{"formula": "Li2Mn2Si2O7", "sg": "Ama2", "xc": "r2SCAN+U+rVV10", "highest magnetic moment on any atom [Bohr magnetons]": 4.28, "volume magnetization μ_0M [T]": 0.00, "FM stabilisation energy against the most favourable competing order [meV per magnetic atom]": -3}
{"formula": "C36 MgNi2", "sg": "P63/mmc", "xc": "r2SCAN+rVV10", "min. plasma freq. over all directions [eV]": 2.26, "maximum plasma frequency over all directions [eV]": 3.88, "plasma frequency ω_p along a [eV]": 3.88, "ω_p,b [eV]": 3.88, "plasma frequency ω_p along c [eV]": 2.26, "square root of the Fermi-surface average of v_F² [10⁵ m/s]": 2.71}
{"formula": "inverse perovskite SnLa3N", "xc": "r2SCAN+rVV10", "K_0 [GPa]": 77}
{"formula": "wurtzite-derived zinc titanium nitride", "xc": "G₀W₀@r2SCAN", "G₀W₀ valence-band complexity factor": 6.2, "G0W0 hole effective mass along the lightest direction [m_e]": 0.73, "maximum directional hole effective mass (G₀W₀) [m_e]": 8.41, "assured N_v*K* for holes from single-shot GW": 6.2, "assured hole density-of-states effective mass (G0W0) [m_e]": 5.68}
{"formula": "barite-type barium chromate", "observed": "volume 15.38 Å³/atom (diffraction)", "xc": "r2SCAN meta-GGA", "V/N [Å3/atom]": 15}
{"formula": "As8S3", "sg": "R-3m", "xc": "r2SCAN+rVV10", "formation energy from the elements [eV per atom]": 0.0}
{"formula": "SnCu2Rb2Te4", "sg": "Fmm2", "xc": "HSE06 hybrid DFT", "computed lowest direct bandgap [eV]": 0.99}
{"formula": "MgAg2", "sg": "Cmcm", "xc": "r2SCAN meta-GGA", "formation energy from the elements [eV per atom]": -0.1}